Simulation summary

Ca3HgTi4O12 [P42212] by r2SCANh → theoretical band-gap energy 3.19 eV
FeGeO3F [Amm2], temperature: 300, grain: 20 by Boltzmann equation in PET-OMat, on a structure that the potential relaxed and DFT didn't → MLIP-BTE fraction of phonon thermal conductivity arising from intermode tunneling at 300 K 1.25 %, relative weight of the four-phonon channel in the scattering of phonons that carry heat, from MLIP-based Boltzmann transport at 300 K 4.9 %, MFP below which phonons contribute 50% of κ_lat at 300 K (ML potential, BTE) 30.5 nm, aa component of the lattice thermal conductivity tensor at 300 K (phonon Boltzmann equation, ML interatomic potential) 31.87 W/(m·K), κ_ph,b (300 K, MLIP + BTE) 14.01 W/(m·K), lattice thermal conductivity along the c axis at 300 K (BTE, MLIP) 6.91 W/(m·K)
LiGa2 [P6_222] by DFT (r2SCAN) → width of the spectral range with hyperbolic behavior 0.00 eV, chroma 2, CIE L* 90, a* -1, b* component in CIE L*a*b* color space -1, minimum ħω_p over polarizations 5.28 eV
TaReB [Pmma], (311) surface by DFT (r2SCAN) → work function 4.78 eV
La3MnON4 [I4/mcm] by r2SCAN+U → bulk elastic modulus 147 GPa
ScW2N4 [P-3m1], spin-restricted by DFT (r2SCAN) → theoretical band-gap energy 0.00 eV
Sc2C (discandium carbide) [P-3m1] by HSE06+D3 → theoretical band-gap energy 0.00 eV
LiPd2Cu2 [R-3m] by DFT (r2SCAN) → bulk elastic modulus 132 GPa
AuGaTe2 [Ibam] by hybrid DFT (HSE06) → net magnetic moment μ 0.00 μ_B/atom
Li2Rh3As [P4/nmm] by DFT (r2SCAN) → E_f -0.44 eV atom⁻¹
CuIn3Se5 [P1] by DD-r2SCANH with spin-orbit coupling → difference between the lowest direct and fundamental band gaps (E_dir − E_g) in DD-r2SCANH 0.00 eV
M-samarium tantalate by DFT (r2SCAN) → shear modulus 72 GPa, Young's modulus 188 GPa
RhBO3 [R-3c], temperature: 300, mass of: Rh, mass: 27.0 by Boltzmann equation in r2SCAN, with Rh's mass set to 27 → off-diagonal share of the phonon thermal conductivity at 300 K from r2SCAN Boltzmann transport with one atomic species assigned a different mass 1.00 %, four-phonon scattering fraction for heat-carrying modes at 300 K from the Boltzmann transport equation with r2SCAN and an altered atomic mass for one element 5.0 %, Λ_50 at 300 K (phonon BTE, r2SCAN, mass of one element changed) 75.3 nm, r2SCAN phonon thermal conductivity in the a direction at 300 K from Boltzmann transport theory with one element's mass artificially altered 70.49 W/(m·K), κ_L along b at 300 K (r2SCAN, phonon BTE, modified mass for one element) 70.49 W/(m·K), κ_L along c at 300 K (r2SCAN BTE, mass of one atomic species changed) 75.73 W/(m·K)
LiGa2AlTe3 [P2/c] by an independent-particle absorption spectrum (r2SCAN+rVV10, shifted to HSE06's gap) → theoretical blueshift of the optical absorption onset from the electronic band gap 0.53 eV, double refraction for 589 nm light 0.012, n(589 nm) 3.23
Mg5Si3 [P6_3/mcm] by DFT (r2SCAN) → mass density 2.21 g/cm^3, energy above the lowest-energy combination of other phases 175 meV atom⁻¹, crystal binding energy relative to isolated atoms 2.84 eV atom⁻¹, total DOS at the Fermi energy 0.27 per eV per atom
Sc2Hf2InGaN2 [P3m1] by DFT (r2SCAN) → net magnetic moment μ 0.00 μ_B/atom
Ba3P [P-31m] by r2SCAN+rVV10 → E_f -0.73 eV atom⁻¹
ordered PdI1.5Br0.5 [P-1] by DFT (r2SCAN) → theoretical minimum direct energy gap 1.03 eV
pyrochlore yttrium pyrogermanate [Fd-3m], temperature: 300, mass of: Y, mass: 45.0 by Boltzmann equation in r2SCAN, with Y's mass set to 45 → off-diagonal share of the phonon thermal conductivity at 300 K from r2SCAN Boltzmann transport with one atomic species assigned a different mass 9.49 %, four-phonon scattering fraction for heat-carrying modes at 300 K from the Boltzmann transport equation with r2SCAN and an altered atomic mass for one element 3.4 %, Λ_50 at 300 K (phonon BTE, r2SCAN, mass of one element changed) 43.7 nm, r2SCAN phonon thermal conductivity in the a direction at 300 K from Boltzmann transport theory with one element's mass artificially altered 8.05 W/(m·K), κ_L along b at 300 K (r2SCAN, phonon BTE, modified mass for one element) 8.05 W/(m·K), κ_L along c at 300 K (r2SCAN BTE, mass of one atomic species changed) 8.05 W/(m·K)
α-tin(II) sulfide [Pnma], (100) surface by r2SCAN+rVV10 → valence band maximum below the vacuum level 4.61 eV; vs observed: ionisation energy = 4.87 eV (orthorhombic (GeS-type, Pnma), (100) face, XPS secondary cut-off)
MoNCl [P2_1/m] by DFT (r2SCAN) → theoretical band-gap energy 0.00 eV
CuGe3Si [R-3m] by DFT (r2SCAN) → mean atomic volume 19.7 Å³ per atom
InAlO3 [R3c] by DFT (r2SCAN) → mass density 6.20 g/cm^3, energy above the lowest-energy combination of other phases 60 meV atom⁻¹, crystal binding energy relative to isolated atoms 5.42 eV atom⁻¹
BaFe2Se3 [Pmc2_1], gap: HSE06, wavelength: 193, period: 100, width: 30, height: 150 by r2SCAN with the gap of HSE06, with independent particles → film refractive index at 193 nm 2.21, Im(ñ) of the film at 193 nm 1.43
SrNiSi3 [I4mm] by DFT (r2SCAN) → mass density 4.50 g/cm^3, energy above the lowest-energy combination of other phases 15 meV atom⁻¹, crystal binding energy relative to isolated atoms 4.54 eV atom⁻¹, total DOS at the Fermi energy 0.31 per eV per atom
MgMn2Se2S [P3m1], temperature: 300 by Boltzmann equation in r2SCAN (remark: without scattering by spins) → average lattice thermal conductivity at 300 K from the Boltzmann transport equation with r2SCAN 7.98 W/(m·K), κ_lat along the lowest-conductivity axis (T = 300 K, r²SCAN) 5.89 W/(m·K), ratio of the largest to the smallest principal lattice thermal conductivity at 300 K calculated with r2SCAN 1.5
Ac2Cu2O5 [Pbam], temperature: 300 by r2SCAN+U → four-phonon contribution to the total scattering rate of heat-carrying phonons at 300 K (BTE, r2SCAN+U) 8.5 %, phonon mean free path at 50% cumulative lattice thermal conductivity at 300 K (BTE, r2SCAN+U) 17.8 nm
BaCu2O4 [P4/mnc] by hybrid DFT (HSE06) → theoretical minimum direct energy gap 3.38 eV, mass density 4.92 g/cm^3, energy above the lowest-energy combination of other phases 63 meV atom⁻¹
HfTaO3N [P21] by r2SCANh → mean atomic volume 11.1 Å³ per atom
Hg4As6O11 [C2/c] by r2SCAN+rVV10 → mean atomic volume 19.1 Å³ per atom
cotunnite-type zirconium dioxide by r2SCAN with independent particles and G0W0's gap → reciprocal dispersive power 41.3, spread in the absorption edge across light polarizations 0.13 eV, electronic contribution to the relative permittivity at the independent-particle level 5.15, maximum theoretical power conversion efficiency (PCE) of a solar absorber layer 500 nm thick 0.0 %, optical absorption coefficient α at 230 nm 0.42 per μm; vs observed: ZrO2 (phase not stated): electronic permittivity = 4.8 (from refractive index squared)
BaRe2O6 [Pbam] by DFT (r2SCAN) → width of the transparency window above the lowest plasmon 0.92 eV, width of the spectral range with hyperbolic behavior 0.96 eV, chroma 57, CIE L* 82, a* -14, b* component in CIE L*a*b* color space 55